- Pt2SbTl (space group No. 187): phonons alone in r2SCAN, at 300 K electronic mean free path ℓ at T = 300 K calculated with r²SCAN 9.6 nm
- AgNbO3 (space group No. 148): r2SCAN+rVV10 mean atomic volume 13.3 Å3/atom; vs measured: AgNbO3 (Pbcm): volume 12.15 Å³/atom (292 K, diffraction)
- AgCsRb3Sb (space group No. 63): r²SCAN total magnetic moment per atom 0.00 μB/atom
- AlO4P (space group No. 15): r2SCAN+rVV10 total magnetic moment per atom 0.00 μB/atom